{"compound": "Hf4SnPbAs6", "space_group": "No. 121", "system": "biaxially strained by +0.8% in the (100) plane", "method": "HSE06 hybrid DFT", "computed band gap [eV]": 0.00}
{"compound": "Ca4N2ClI", "space_group": "R-3m", "system": "+1.2% biaxial strain in the (11-20) plane", "method": "HSE06 hybrid DFT", "computed band gap [eV]": 3.34}
{"compound": "Ti6GaO", "space_group": "No. 148", "method": "DFT (PBEsol)", "computed band gap [eV]": 0.00}
{"compound": "InBiO4", "space_group": "P2/c", "system": "+3% biaxial strain in the (001) plane", "method": "M11", "remark": "doubtful", "computed band gap [eV]": 6.05}
{"compound": "Ca3Tl3SeS2Cl3", "space_group": "No. 8", "system": "ε_[100] = +2%, uniaxial", "method": "DFT-LDA", "computed band gap [eV]": 2.38}
{"compound": "AgGaSTe", "space_group": "Cc", "method": "DFT (PBEsol)", "computed band gap [eV]": 0.52}
{"compound": "rock-salt PbSe", "space_group": "No. 225", "system": "applied [110]–[001] shear of +2.25%", "method": "r2SCAN+rVV10", "computed band gap [eV]": 0.41, "lab value": "unstrained PbSe (Fm-3m): band gap = 0.27 eV (powder, diffuse reflectance)"}
{"compound": "AgSO3", "space_group": "P21/m", "method": "DFT (PBEsol)", "computed band gap [eV]": 1.17}